Computed values

Rb2SiH6 (space group Fm-3m) (-3% biaxial strain in the (111) plane) was studied in DFT-HSE06, where its lattice constant a equals 8.045 Å, its density equals 2.620 g/cm³, its mean distance to the nearest neighbour equals 1.875 Å, its shortest distance from Rb to its first shell of neighbours equals 2.829 Å, its longest distance from Rb to its first shell of neighbours equals 2.939 Å and its strain normal to the (111) plane equals 2.139 %. Experimentally, unstrained Rb2SiH6 (Fm-3m) has a = 8.157 Å (powder X-ray diffraction). AuInS2 (space group P42/m) (+0.5% biaxial strain in the (001) plane) was studied in DFT-HSE06, where its lattice constant a equals 6.414 Å, its lattice constant c equals 6.772 Å, its density equals 4.481 g/cm³, its mean distance to the nearest neighbour equals 2.351 Å, its shortest distance from S to its first shell of neighbours equals 2.300 Å and its longest distance from S to its first shell of neighbours equals 2.505 Å.